First-principles data

## Ti3TaNb2W3Al3 (Imm2)
DFT-PBEsol results
compression modulus: 186 GPa

## Rh (P63/mmc)
DFT-r2SCAN results
in-plane ρ0 × λ (⊥ c): 4.359 10⁻¹⁶ Ω m²
ρλ figure of merit for c-axis transport: 3.447 10⁻¹⁶ Ω m²

## Rb2YBiTe4 (P2/m)
evGW0@PBEsol results
computed Eg: 2.37 eV

## ordered In0.8Al0.2Sb0.6As0.4 (Imm2)
DFT-HSE06 results
atomic volume: 31.2 Å³/atom

## W3VC4 (P-6m2)
DFT-HSE06 results
computed Eg: 0.00 eV

## MgZn5S6 (P3m1)
DFT-r2SCAN results
static k value: 8.2

## InTe-II, -2% uniaxial strain parallel to [111]
MS2 results
atomic volume: 29.0 Å³/atom
experiment: unstrained InTe (Fm-3m): volume 29.22 Å³/atom (diffraction)

## NaGaH4 (Cmcm)
DFT-r2SCAN results
min. optical phonon freq. at Γ (imag. as negative): 35.90 cm⁻¹
relative permittivity εr (electronic contribution, averaged over directions): 2.796
orientationally averaged refractive index in the long-wavelength limit: 1.672